Calculated properties

crystal & symmetry & system & theory & remark & result & observed \\
\hline
cubic Gd$_{3}$Ni$_{6}$Al$_{2}$ & Im-3m, #229 & - & PBE+U & - & maximum spin magnetic moment on a single atom 6.970 μB & - \\
Mg2MnP2O8 & P21/c & - & PBE+U & - & maximum spin magnetic moment on a single atom 4.660 μB & - \\
orthorhombic HfVSe$_{4}$ & Cmmm, #65 & +3% [100] uniaxial strain & DFT-HSE06 & doubtful: the run may have ended in a false, metastable or unconverged electronic or spin state & maximum spin magnetic moment on a single atom 1.760 μB & - \\
tetragonal CsMg$_{2}$V$_{3}$O$_{10}$ & P4/mmm, #123 & - & DFT-r2SCAN & - & maximum spin magnetic moment on a single atom 0.010 μB & - \\
orthorhombic Ni$_{2}$InCrO$_{5}$ & Cmcm, #63 & - & PBE+U & - & maximum spin magnetic moment on a single atom 3.090 μB & - \\
rhombohedral YBiCr$_{2}$O$_{6}$ & R3, #146 & - & HSE03 & - & maximum spin magnetic moment on a single atom 2.936 μB & - \\
RbAg3Fe4F12 & Pm & - & PBE+U & - & maximum spin magnetic moment on a single atom 3.770 μB & - \\
cubic W$_{2}$Fe$_{21}$C$_{6}$ & Fm-3m, #225 & - & DFT-PBE & - & maximum spin magnetic moment on a single atom 2.500 μB & - \\
tetragonal BaLaCo$_{2}$O$_{6}$ & P4/mmm, #123 & ferromagnetic (001) sheets with alternating magnetization & DFT-PBEsol & doubtful & maximum spin magnetic moment on a single atom 1.553 μB & - \\
tetragonal Mn$_{2}$SbCl & P4mm, #99 & - & vdW-DF-cx & - & maximum spin magnetic moment on a single atom 3.680 μB & - \\
orthorhombic Sr$_{2}$Mn$_{2}$O$_{5}$ & Pbam, #55 & - & PBEsol+U & not the ground state & maximum spin magnetic moment on a single atom 3.811 μB & ordered moment = 3.44 μB (for Mn, 20 K, neutron powder diffraction) \\
ReO3-type FeF$_{3}$ & Pm-3m, #221 & (001) biaxial strain, ε = -0.8% & DFT-r2SCAN & - & maximum spin magnetic moment on a single atom 4.354 μB; ΔE vs. the undeformed cell 2.229 meV per atom; mean in-plane stress σ$_{∥}$ (positive = tensile) -2.542 GPa & unstrained FeF3 (Fd-3m): ordered moment = 3.32 μB (for Fe, by neutron scattering) \\
Fe2TaNbO8 & Imm2 & - & PBE+U & - & maximum spin magnetic moment on a single atom 4.300 μB & - \\
SrMnBi2 & I-4m2 & - & DFT-PBEsol & - & maximum spin magnetic moment on a single atom 3.718 μB & SrMnBi2 (I4/mmm): ordered moment = 3.75 μB (single crystal, for Mn, 10 K, single-crystal neutron diffraction) \\
orthorhombic RbGd$_{2}$Si$_{4}$ & Ima2, #46 & - & PBE+U & - & maximum spin magnetic moment on a single atom 7.000 μB & - \\
trigonal MnZnO$_{2}$ & P3m1, #156 & ferromagnetic (10-11) sheets with alternating magnetization & DFT-PBEsol & - & maximum spin magnetic moment on a single atom 4.136 μB; energy difference ΔE with respect to the ferromagnetically initialised state -255.3 meV per Mn atom & - \\
LaTiO3 & P-3m1 & at 2.5 GPa & DFT-PBE & - & maximum spin magnetic moment on a single atom 0.883 μB & LaTiO3 (orthorhombic, Pnma) at ambient pressure: ordered moment = 0.46 μB (for Ti) \\
triclinic Ba2LaO6Ru & P-1, triclinic & uniaxially strained by -1% along [100] & HSE06@PBE & - & maximum spin magnetic moment on a single atom 1.988 μB & unstrained Ba2LaO6Ru (P-1): ordered moment = 1.96 μB (powder, for Ru, neutron diffraction) \\
cubic Cs$_{2}$TlFeF$_{6}$ & Fm-3m, #225 & sheared by +1.12% between the [110] and [001] axes & DFT (LDA) & - & maximum spin magnetic moment on a single atom 4.078 μB; ΔE vs. the undeformed cell 0.059 meV per atom; τ 0.125 GPa & - \\
trigonal K$_{2}$V$_{2}$B$_{2}$O$_{7}$ & P-31c, #163 & - & DFT-r2SCAN & - & maximum spin magnetic moment on a single atom 1.780 μB & - \\
orthorhombic V$_{2}$RhO$_{5}$ & Cmcm, #63 & - & PBE+U & - & maximum spin magnetic moment on a single atom 1.720 μB & - \\
tetragonal CaCrF$_{4}$ & I4/mcm, #140 & FM ordering & DFT-HSE06 & - & maximum spin magnetic moment on a single atom 3.717 μB & - \\
tetragonal BaMnSb$_{2}$ & I4/mmm, #139 & - & DFT (LDA) & - & maximum spin magnetic moment on a single atom 3.565 μB & ordered moment = 3.95 μB (for Mn, at 4 K, by neutron diffraction, on a single crystal) \\
spinel GeNi$_{2}$O$_{4}$ & - & - & WC & - & maximum spin magnetic moment on a single atom 1.568 μB & ordered moment = 2.2 μB (cubic, for Ni, 4.2 K) \\
trigonal Ba$_{3}$MnTa$_{2}$O$_{9}$ & P-3m1, #164 & - & DFT-r2SCAN & - & maximum spin magnetic moment on a single atom 4.520 μB & - \\
monoclinic AgCrSi$_{2}$O$_{6}$ & C2/c, #15 & - & PBE+U & - & maximum spin magnetic moment on a single atom 2.930 μB & - \\
trigonal CsVMo$_{2}$O$_{8}$ & P-3m1, #164 & P = 8 GPa & PBE+U & - & maximum spin magnetic moment on a single atom 1.667 μB & - \\
rhombohedral Mn$_{2}$SSe & R-3m, #166 & (0001) biaxial strain, ε = +1.5% & DFT-PBEsol & - & maximum spin magnetic moment on a single atom 3.935 μB; ΔE vs. the undeformed cell 2.653 meV per atom; mean in-plane stress σ$_{∥}$ (positive = tensile) 1.916 GPa & - \\
rock-salt MnS & - & - & DFT-HSE06 & not the ground state & maximum spin magnetic moment on a single atom 4.531 μB & ordered moment = 5 μB (α, for Mn, 4.2 K) \\
Pb3Cr2O7 & Cmc21 & - & DFT-r2SCAN & - & maximum spin magnetic moment on a single atom 2.810 μB & - \\
Sb2CoAlO6 & Pmm2 & - & DFT (LDA) & - & maximum spin magnetic moment on a single atom 2.823 μB & - \\
monoclinic KAgV$_{2}$O$_{6}$ & C2/c, #15 & - & DFT-r2SCAN & - & maximum spin magnetic moment on a single atom 0.000 μB & - \\